Calculated properties

crystal; space group; case; functional; result; experiment
tetragonal Li2AlBTe4; I-4; -; an optimally tuned hybrid with spin-orbit coupling; theoretical E_g 2.92 eV; -
tetragonal NaBa4Ga2B8O18Br3; P42nm; -; r2SCAN meta-GGA; formation energy per atom -2.69 eV per atom; -
cubic Rb2CuScCl6; Fm-3m; temperature: 300, bands: hse06, carriers: electrons, doping: 19; AMSET without the carriers' screening of phonons (r²SCAN's bands fitted to HSE06's, with spin-orbit coupling); "thermoelectric power from AMSET for 10¹⁹ electrons/cm³ at 300 K -577 μV K⁻¹; n-type PF_max at 300 K calculated with AMSET 1.2 μW/(cm K²); (S²σ)_max along the best-performing axis (n-type, T = 300 K, AMSET) 1.2 μW/(cm K²); ratio of the maximum n-type power factor along the best axis to the worst-axis power factor at the same carrier concentration (AMSET, 300 K) 1.0; peak n-type ZT at 300 K with an assumed lattice thermal conductivity 0.04"; -
HfNb2B2N2; R-3m; -; rev-vdW-DF2; cell volume per atom 10.3 A^3/atom; -
monoclinic Rb11Ag3O5; C2/m; -; r²SCAN+rVV10, for the best-conducting or the mean polarisation; energy of the first plasmon for the polarisation of highest conductivity or averaged over polarisations 1.85 eV; -
In2Al2GeTe4; C2; temperature: 300; r²SCAN+rVV10; "maximum directional lattice thermal conductivity at 300 K from the Boltzmann transport equation with r2SCAN 4.89 W/m·K; average LTC at 300 K excluding isotope scattering, from r2SCAN Boltzmann transport calculations 4.35 W/m·K; r2SCAN BTE 4ph share of heat-carrying phonon scattering at T = 300 K 8.0 %; Λ_50 at 300 K (phonon BTE, r2SCAN) 110.0 nm; lattice thermal conductivity along the a axis at 300 K from the Boltzmann transport equation with r2SCAN 4.71 W/m·K; b-axis κ_l at T = 300 K obtained by solving the BTE with the r²SCAN functional 3.80 W/m·K"; -
hexagonal KNaO2; P63/mmc; -; HSE06, on the structure from B3LYP, of the electrons alone, at long wavelengths; "index of refraction calculated with HSE06 1.517; optical birefringence from the HSE06 hybrid functional 0.143"; -
monoclinic Y2PaFe2; C2/c; -; r2SCAN meta-GGA; formation energy per atom 0.03 eV per atom; -
tetragonal Cs3CuZnTe2I2; I-4m2; -; r2SCAN meta-GGA; magnetic moment per atom 0.00 μB/atom; -
rhombohedral GaGe2As; R3m; -; r²SCAN with the gap of HSE06, with independent particles; "thin-film extinction coefficient (k) at λ = 365 nm 1.61; film refractive index at 365 nm 3.91"; -
monoclinic RaMoO4; P21/c; temperature: 300; r²SCAN+U; c-axis lattice thermal conductivity at 300 K from the Boltzmann transport equation with r2SCAN+U 0.60 W/m·K; -
trigonal ScAsS; P-3m1; -; r2SCAN meta-GGA; formation energy per atom -1.15 eV per atom; -
orthorhombic HfOBr2; Immm; -; HSE06 hybrid DFT; theoretical E_g 3.39 eV; -
Ta2W3Si10; I4/mmm; (107) surface; r²SCAN+rVV10; γ_surf 2.60 J/m2; -
CsAu2Zn2; I4/mmm; -; r2SCAN meta-GGA; cell volume per atom 27.9 A^3/atom; -
monoclinic LiVS2; C2/m; -; r2SCAN meta-GGA; "highest magnetic moment on any atom 1.67 μB; saturation magnetic polarisation J_s 0.00 T; E(lowest non-FM order) − E(FM) -6.2 meV per magnetic atom"; -
rhombohedral BaSiO3; R-3m; -; r2SCAN meta-GGA; "modulus of rigidity 95 GPa; Young's modulus (Y) 236 GPa"; -
LiBe2GaSe4; Pmn21; -; r²SCAN+rVV10; formation energy per atom -0.96 eV per atom; -
tetragonal Bi4Ta6Nb12O13; P4/mmm; -; r²SCAN, with independent particles; "thin-film extinction coefficient (k) at λ = 193 nm 2.01; film refractive index at 193 nm 1.57; thickness needed to block 193 nm light to OD 3 54 nm"; -
pyrite-type CuSe2; -; -; r2SCAN meta-GGA; "r2SCAN Fermi-surface spread of the superconducting gap Δ_k, including any spin-orbit correction 28 %; London magnetic penetration depth of the defect-free crystal (r2SCAN plus any SOC correction) 66 nm; intrinsic coherence length ξ_0 (r²SCAN, SOC-corrected where applicable) 178 nm; λ_ep⟨(ħω)²⟩ in r²SCAN, including any correction for spin–orbit coupling 120 meV²; logarithmic average phonon frequency ω_log 11.4 meV"; -
trigonal Cu2VTe2; P-3m1; -; r²SCAN with the gap of HSE06, with independent particles; "thin-film extinction coefficient (k) at λ = 193 nm 1.75; film refractive index at 193 nm 2.52"; -
tetragonal LiSrCa4BiS2F10; I4mm; -; r²SCAN+rVV10; "mass density 4.13 g/cm^3; cohesive energy per atom 5.11 eV per atom"; -
monoclinic Ni3Se4; -; -; r²SCAN+rVV10, from the Fermi surface; mean plasma energy ħω_p 3.42 eV; -
rhombohedral Cs2HfMo3O12; R32; -; r²SCAN+U; cell volume per atom 16.0 A^3/atom; Cs2HfMo3O12 (Cc): volume 19.41 Å³/atom (diffraction)
CaPbSnTe3; Imm2; temperature: 600, bands: hse06, carriers: holes, doping: 19; perturbation theory (r²SCAN); high-frequency dielectric constant ε_∞ used in the AMSET calculation 16.8; -
rhombohedral Ba4O3; R-3m; -; r²SCAN+rVV10; magnetic moment per atom 0.00 μB/atom; -
monoclinic Cs4FeWO8; P21/m; -; r²SCAN+U; cell volume per atom 22.2 A^3/atom; -
monoclinic NaPb2Mn2V3O12; C2/c; -; r²SCAN+U; "mass density 5.44 g/cm^3; energy relative to the most stable decomposition products 32 meV/atom"; -
rhombohedral Cu4Ge3O8; R-3m; -; r2SCAN meta-GGA; cell volume per atom 10.9 A^3/atom; -
monoclinic BeAl4S7; Cc; -; r2SCAN meta-GGA; theoretical smallest direct gap 3.92 eV; -
Rb6Si8O19; C2; -; r2SCAN meta-GGA; cell volume per atom 20.5 A^3/atom; -
orthorhombic NaSnF3; Pnma; -; r2SCAN meta-GGA; "modulus of rigidity 11 GPa; Young's modulus (Y) 30 GPa"; -